Simulation summary

tetragonal SnMoTi (110) [No. 139], thickness t = 8.9 Å by r2SCAN+D3(BJ) => average DOS within approximately ±0.2 eV of the Fermi level 0.910 states/eV per atom
monoclinic Bi₃SbSTe₅ [No. 8], neutral vacancy on the bismuth sublattice (site 2 of 3), 30-atom simulation cell by rVV10 => maximum local spin moment 0.188 Bohr magnetons
tetragonal Zn₄Pd₅Zr [No. 123], zinc-site indium (site 2 of 2), 1 of 16 replaced by DFT-PBEsol => substitution energy 0.4 eV
Mg2AgInS4 [I-42m], Bi substituting for Mg, 1 in 10 by DFT (LDA) => computed width of the largest electronic gap close to EF 1.585 eV, computed occupied-unoccupied gap 0.000 eV
Sr2AgGa [P21/m], Na substituting for Sr (next to 4 Ag and 3 Ga), 1 in 16 by DFT-r2SCAN => a 6.128 Å, cell length b 4.639 Å, c-axis lattice parameter 9.143 Å, ⟨d⟩ from the doped site to its 7 NNs 3.401 Å, relative change in mean atomic volume -0.593 %
WO3 [P4/nmm] by DFT-PBEsol (remark: doubtful) => directional harmonic mean hole mass ⟨1/mh*⟩⁻¹ 1.650 m_e
Pb2SeTe [Pm], Bi substituting for Te (site 3 of 3), 1 in 6 by DFT-r2SCAN => substitution energy 1.6 eV
trigonal W₃NbSe₇Te [No. 156], tungsten-site bismuth (site 1 of 3), 1 of 9 replaced by r2SCAN+D3(BJ) => a 3.439 Å, c-axis lattice parameter 26.01 Å, ⟨d⟩ from the doped site to its 6 NNs 2.826 Å, relative change in mean atomic volume 3.755 %
CdHg2Zn2Te5 [I-4m2] by DFT-r2SCAN => electron effective mass 0.05 m_e
monoclinic Sn₂TiIn₃O₆ [No. 12] by MACE-MPA-0 (machine-learned potential) => vt (polycrystal) 2.505 km/s, ΘD (elastic) 330.8 K
orthorhombic Lu₂S₂Te (010) [No. 71], thickness t = 13.1 Å by DFT (LDA) => computed electronic band gap 1.7 eV
tetragonal Al₅NiRh₂Ru₂ [No. 99] by DFT-HSE06 => computed electronic band gap 0.0 eV
Ta3NbW8 [P3m1], neutral W vacancy (site 1 of 8), 36-atom cell by DFT-r2SCAN => mean outward relaxation of the nearest neighbours around the defect -0.036 Å, greatest distance moved by any host atom 0.104 Å
triclinic Sn₂Ge₂Si₃ [No. 1], neutral vacancy on the silicon sublattice (site 5 of 6), 28-atom simulation cell by DFT-PBEsol (remark: doubtful: a label or description may not fit the structure that was computed) => mean outward relaxation of the nearest neighbours around the defect -0.536 Å
hexagonal cesium nickel tribromide [No. 194] by DFT-PBEsol => volume per atom 29 Å³ per atom [measured: volume = 29.66 Å³/atom (100 K, diffraction)]
orthorhombic ordered Ba₀.₅Ca₁.₅Ge [No. 26] by rev-vdW-DF2 => computed minimum direct band gap 0.173 eV